Calculated properties

When TmFeNiSi3 (I4/mmm) is calculated with DFT-PBE, the cell volume per atom is 15 Å^3/atom.
When monoclinic HfTi2Ni2Si3 (Pm) (+1% biaxial strain parallel to (001)) is calculated with DFT-PBEsol, the cell volume per atom is 14 Å^3/atom.
Experimentally, Na2S (Fm-3m) has a volume of 23.39 Å³/atom (diffraction). We ran PBEsol+D3(BJ) on hexagonal Na2S (P63/mmc) and found that its cell volume per atom is 18 Å^3/atom.
When trigonal MgSc2HfO6 (P-3m1) is calculated with DFT-PBEsol, the cell volume per atom is 12 Å^3/atom.
In experiments on Fe2As (P4/nmm), the volume is 13.10 Å³/atom (diffraction). When tetragonal Fe2As (P4/nmm) is calculated with DFT (LDA), the cell volume per atom is 12 Å^3/atom.
When monoclinic MgMnOS (Cm) is calculated with DFT-PBE, the cell volume per atom is 14 Å^3/atom.
In experiments on Nb4N5 (I4/m), the volume is 11.28 Å³/atom (diffraction). We ran PET-OMAD-S (machine-learned potential) on tetragonal Nb4N5 (I4/m) and found that its cell volume per atom is 11 Å^3/atom.
We ran PET-OMat-S (machine-learned potential) on tetragonal FePt2Cu (P4/mmm) and found that its cell volume per atom is 14 Å^3/atom.